Computed values

At the G₀W₀@PBE level, lanthanum oxytelluride (La2O2Te) (space group I4/mmm) (single point on the r2SCAN geometry) shows a computed band gap of 3.1 eV. At the B3LYP level, Cd4As2Br3 (space group Pa-3) shows a computed band gap of 1.9 eV. According to mTASK, RbInS2 (space group C2/c) (on the r2SCAN+rVV10 structure) has a computed band gap of 4.3 eV. Experiment gives ZrSiO4 (I41/amd) a band gap of 7.1 eV (estimate from synchrotron-excited luminescence spectra). At the QSGW with the vertex level, zircon (ZrSiO4) (single point on the r2SCAN geometry) shows a computed band gap of 8.1 eV. Experimentally, Ba2YGaTe5 (Cmc21) has a band gap of 1.08 eV (powder, diffuse reflectance). At the CAM-B3LYP level, Ba2YGaTe5 (space group Cmc21) (on the r2SCAN+rVV10 structure) shows a computed band gap of 3.4 eV. Experiment gives CoAs3 (Im-3) a band gap of 0.25 eV (thermal gap, approximate). At the r2SCAN0 level, skutterudite cobalt triarsenide (single point on the r2SCAN geometry) shows a computed band gap of 1.3 eV. Experiment gives BaAg2SnS4 (I222) a band gap of 1.88 eV (orthorhombic, single crystal). At the HSEsol level, BaAg2SnS4 (space group I222) shows a computed band gap of 1.2 eV. According to PBE+D3, NASICON-type RbTi2(PO4)3 has a computed band gap of 2.8 eV. At the r2SCANh level, NaB15 (space group Imma) shows a computed band gap of 0.4 eV. According to HLE17, NaInSe2 (space group R-3m) (single point on the r2SCAN geometry) has a computed band gap of 1.6 eV. Experimentally, TlSbS2 (P-1) has a band gap of 1.54 eV (300 K, indirect, electroabsorption). At the HSEsol level, weissbergite (thallium antimony sulfide) (space group P-1) shows a computed band gap of 1.8 eV. At the BLYP level, montebrasite (LiAl(PO4)(OH)) shows a computed band gap of 5.7 eV.